Simulation summary

[GGA-PBE] Cd2Hg2S2TeSe (space group Pm), +2.4% uniaxial strain along [001], other dimensions held: E_strain = 3.262 meV per atom, uniaxial stress (tension positive) = 1.586 GPa
[HSE06 hybrid DFT] Hf2TiSiO8 (space group I-4m2): calculated bandgap = 5.55 eV
[PBE+D3] alpha-NaAlO2 (space group No. 166), (0001)-plane biaxial strain: +2.4%, cell clamped out of plane (remark: doubtful): hole effective mass mh* harmonically averaged over directions = 2.124 m₀
[HSEsol] CoCl2, freestanding sheet, +2% in-plane uniaxial strain perpendicular to the shortest lattice vector: maximum spin magnetic moment on a single atom = 2.672 Bohr magnetons
[GW (G0W0 from PBE)] CdCl2 (space group R-3m): calculated min. direct gap = 5.569 eV; vs experimental value: band gap 6.4 eV (single crystal, near-normal-incidence reflectance)
[rev-vdW-DF2] double perovskite Cs2CuBiCl6: calculated min. direct gap = 1.536 eV
[PW91] FeRu (space group No. 221): formation energy = 0.19 eV/atom
[GGA-PBE] Ca3Ag2 (space group No. 127): formation energy = -0.30 eV/atom
[GGA-PBE] Ba2AlTaO6 (space group No. 123): volume per atom = 13.2 Å³/atom
[GGA-PBEsol] GeSiO4 (space group F-43m) (remark: doubtful): volume per atom = 18.9 Å³/atom
[GGA-PBE] HfSnS4 (space group No. 14): D_calc = 5.132 g/cm3, average nearest-neighbor distance = 2.532 angstrom, lattice parameter a = 6.932 angstrom, length of lattice vector b = 6.207 angstrom, unit cell dimension c = 6.982 angstrom, β (conventional cell) = 113.6 deg
[LAK] SnSrNb2O6 (space group No. 123): density of states within about 0.2 eV of the Fermi energy = 0.342 states/eV per atom
[rigid-ion Morse (force field)] TiSiO4 (space group Pmn21) (remark: without LO-TO splitting): highest optical phonon frequency at Γ = 956 cm^-1
[MACE-MPA-0 (machine-learned potential)] Hf2ZrVO8 (space group C2/m): lowest zone-centre optic mode frequency (negative when imaginary) = -78.45 cm^-1
[GFN1-xTB (tight binding)] ordered Sn0.2Si0.8C (space group No. 156), (0001) in-plane biaxial strain of -2.4%: E_strain = 21.80 meV per atom, average in-plane normal stress (+ tensile, − compressive) = -12.96 GPa
[optB88-vdW] CaF2 (space group Pnma): volume per atom = 12.5 Å³/atom; vs experimental value: CaF2 (Fm-3m): volume 13.59 Å³/atom (diffraction)
[GGA-PBEsol] Pb2AsVO6 (space group No. 38): D_calc = 6.873 g/cm3, average nearest-neighbor distance = 1.871 angstrom, lattice parameter a = 7.481 angstrom, length of lattice vector b = 5.953 angstrom, unit cell dimension c = 6.905 angstrom, ⟨d⟩ from the As site to its 6 NNs = 2.270 angstrom
[PBE+U] Na2CdFeF7 (space group Imma): lattice parameter a = 7.654 angstrom, length of lattice vector b = 10.92 angstrom, unit cell dimension c = 7.817 angstrom
[GGA-PBE] TiSiC2 (space group No. 186): volume per atom = 11.8 Å³/atom
[GGA-PBE] Pb2LaIrO6 (space group No. 148): D_calc = 9.020 g/cm3, average nearest-neighbor distance = 2.145 angstrom, lattice parameter a = 6.171 angstrom, unit cell dimension c = 14.09 angstrom, ⟨d⟩ from the Pb site to its 12 NNs = 3.018 angstrom
[SevenNet-0 (machine-learned potential)] Ba2HfNbO6 (space group No. 123): VRH shear modulus G = 76.87 GPa, Young's modulus (Voigt–Reuss–Hill average) = 197.9 GPa, C11 = 276.1 GPa, C12 = 92.57 GPa, C13 = 95.62 GPa, C33 = 278.4 GPa
[GGA-PBEsol] ZnO (space group P42/mmc): volume per atom = 11.9 Å³/atom; vs experimental value: ZnO (P63mc): volume 11.80 Å³/atom (diffraction)
[GGA-PBE] ordered Ge0.375Si0.625 (space group No. 156), (0001) in-plane biaxial strain of -1%: lattice parameter a = 3.888 angstrom, unit cell dimension c = 13.01 angstrom, D_calc = 3.493 g/cm3, average nearest-neighbor distance = 2.394 angstrom, distance from germanium to the closest atom in its first coordination shell = 2.398 angstrom, longest Ge bond length in the first coordination shell = 2.441 angstrom
[GGA-PBE] CdInAlO4 (space group Imma), +1.12% shear strain between [001] and [100]: E_strain = 0.421 meV per atom, shear stress component = 0.877 GPa
[PBE0@PBE] Ca3NAs (space group No. 62), (010) in-plane biaxial strain of +1%: calculated min. direct gap = 2.595 eV
[SevenNet-l3i5 (machine-learned potential)] Sn2Pb3Si3 (space group P3m1): VRH shear modulus G = 11.98 GPa, Young's modulus (Voigt–Reuss–Hill average) = 32.75 GPa, C11 = 59.51 GPa, C12 = 32.92 GPa, C13 = 30.68 GPa, C33 = 62.65 GPa
[GGA-PBEsol] ScInO3 (space group No. 155), (0001) in-plane biaxial strain of +3%: calculated bandgap = 2.46 eV
[GGA-PBE] VFe2Al (space group Fm-3m), -1% biaxial strain in the (110) plane (remark: without LO-TO splitting): highest optical phonon frequency at Γ = 389 cm^-1
[GGA-PBEsol] InBSeF4 (space group No. 216): volume per atom = 13.4 Å³/atom
[rSCAN] Ga2NAs (space group No. 160) (remark: doubtful: it includes the strain energy of another functional's geometry): energy difference ΔE with respect to the Pmn21 phase = 155.8 meV per atom
[MACE-MPA-0 (machine-learned potential)] hcp Sc, (10-10) in-plane biaxial strain of +2.25%: E_strain = 6.948 meV per atom, average in-plane normal stress (+ tensile, − compressive) = 1.984 GPa
[GGA-PBEsol] GeSe (space group P63mc): D_calc = 4.635 g/cm3, average nearest-neighbor distance = 2.620 angstrom, lattice parameter a = 4.699 angstrom, unit cell dimension c = 5.681 angstrom, shortest distance between germanium and a neighbouring atom = 2.620 angstrom; vs experimental value: GeSe (orthorhombic, Pnma): density 5.6 g/cm³ (298 K)